Crystal	Symmetry	System	Functional	Remark	Result	measured
Y2ZrP3	I4/mmm	-0.5% biaxial strain in the (001) plane	DFT-r2SCAN	-	lattice constant a 3.900 Å; lattice constant c 16.59 Å; density 4.763 g/cm³; mean distance to the nearest neighbour 2.720 Å; shortest distance from Zr to its first shell of neighbours 2.681 Å; longest distance from Zr to its first shell of neighbours 2.758 Å	-
Na₃CdH₅	I4/mcm	-	rev-vdW-DF2	-	computed band gap 3.10 eV	-
ordered ZnS₀.₄Se₀.₂Te₀.₄	R3m	-	DFT-PBEsol	-	elastic constant C33 117.2 GPa; elastic constant C44 23.12 GPa; Poisson's ratio (Hill average) 0.304; longitudinal speed of sound in a polycrystal 4.341 km/s; transverse speed of sound in a polycrystal 2.305 km/s; elastic Debye temperature 268.9 K	-
TaW₂S₂Se₄	P3m1	-	rVV10	-	elastic constant C33 49.70 GPa; elastic constant C44 11.38 GPa; Poisson's ratio (Hill average) 0.255	-
BaScAgS₂Se	Cmcm	at 2 GPa	DD-PBE0	-	computed smallest direct gap 2.101 eV	-
CaTlSbBr6	P312	-	ωB97X	-	computed band gap 7.31 eV	-
LaAlSi₂	P3̄m1	-	SG4	-	volume 20.9 Å³ per atom	volume = 21.80 Å³/atom (diffraction)
ReMoB₂	Amm2	on the lattice of ReCrB2	DFT-HSE06	without LO-TO splitting	highest zone-center phonon 842 cm⁻¹	-
SrLuAgSe3	Cmcm	-	DFT-r2SCAN	-	transverse speed of sound in a polycrystal 1.665 km/s; elastic Debye temperature 189.8 K	-
ordered NaMg₀.₅Hg₀.₅F₃	R3	+1% uniaxial strain along [1-100], other dimensions held	DFT-PBEsol	without LO-TO splitting	highest zone-center phonon 442 cm⁻¹	-
Ca2PtO4	Cmmm	-	DFT-r2SCAN	-	formation energy -2.23 eV per atom	-
PtAg₂Cu	Cmmm	-	PET-OMat-S (machine-learned potential)	-	bulk modulus 134 GPa	-
BaScSiF	P4/nmm	+1.5% biaxial strain in the (100) plane, other dimensions held	HISS	-	lowest optical phonon at the zone centre (negative if imaginary) 53.85 cm⁻¹	-
K₅AuO₂Te	P4/mmm	-	DFT-PBEsol	-	lowest optical phonon at the zone centre (negative if imaginary) 59.05 cm⁻¹; mean electronic relative permittivity 3.402; mean lattice thermal conductivity at 300 K 1.462 W/(m K); lattice thermal conductivity across the c axis at 300 K 1.419 W/(m K); lattice thermal conductivity along the c axis at 300 K 1.549 W/(m K); mean lattice thermal conductivity at 300 K with a single isotope of each element 1.469 W/(m K)	-
RbLi₂SbBr₆	R3̄	+0.8% biaxial strain in the (0001) plane	DFT-PBEsol	without LO-TO splitting	highest zone-center phonon 264 cm⁻¹	-
In2AlGaSe4	Cm	-	DFT-r2SCAN	-	hole mass (harmonic mean over directions) 0.418 m_e; energy of mixing from InAlSe2 and InGaSe2 in the Cm structure 1.435 meV/atom	-
HgMg3Te4	Amm2	-	TM	-	formation energy -0.64 eV per atom	-
ZrTaC2	P4mm	-	MS2	doubtful: it includes the strain energy of another functional's geometry	formation energy -0.76 eV per atom	-
zinc-blende CdS	F4̄3m	-	GW (G0W0 from PBE)	-	computed smallest direct gap 1.928 eV	band gap = 2.42 eV (sphalerite, 298 K)
MgCd2HgSe4	I-42m	+1.2% biaxial strain in the (001) plane	OFR2	-	computed smallest direct gap 0.793 eV	-
MoPt₂Al	P4/mmm	-	DFT-PBEsol	-	elastic Debye temperature 360.1 K	-
MoAs₂	C2/m	at 20 GPa	PET-OMAD-S (machine-learned potential)	-	volume 14.8 Å³ per atom	MoAs2 (C2) at ambient pressure: volume = 16.77 Å³/atom (diffraction)
PtTeCl2	P-1	-	rVV10	-	shear modulus (Hill average) 15.25 GPa; Young's modulus (Hill average) 39.09 GPa; Poisson's ratio (Hill average) 0.281	-
In₂Te₅	I4/m	-1.5% biaxial strain in the (001) plane	HSE12s	-	computed band gap 1.56 eV	-
La₂Bi₂O₄SeS	Pm	-	MACE-MPA-0 (machine-learned potential)	-	volume 21.1 Å³ per atom	-
W₅Ag	Cmmm	-2% biaxial strain in the (001) plane	r2SCAN+D3(BJ)+SOC	-	volume 15.6 Å³ per atom	-
Be2ZnCdS4	Pm	-	DFT-PBEsol	-	formation energy -0.88 eV per atom	-
BSiPN₄	R3	-	DFT-HSE06	-	computed band gap 5.64 eV	-
GaSbTa₂O₈	P2	-	DFT-HSE06	-	computed band gap 3.18 eV	-
YSc₃Cu₄	P4/mmm	on the lattice of YSc3Pd4	DFT-r2SCAN	-	mean distance to the nearest neighbour 2.860 Å; mean distance from the Cu site to its 14 nearest neighbours 3.094 Å	-
In₂SnTe₅	P1	-	DFT-HSE06	without LO-TO splitting	highest zone-center phonon 184 cm⁻¹	-
Zn₅Ag₃Al₄	Cm	-	SOGGA	doubtful: the cell and its end members may not have kept one structure	energy of mixing from Ag2Al and Zn2Al in the Cmcm structure -19.25 meV/atom	-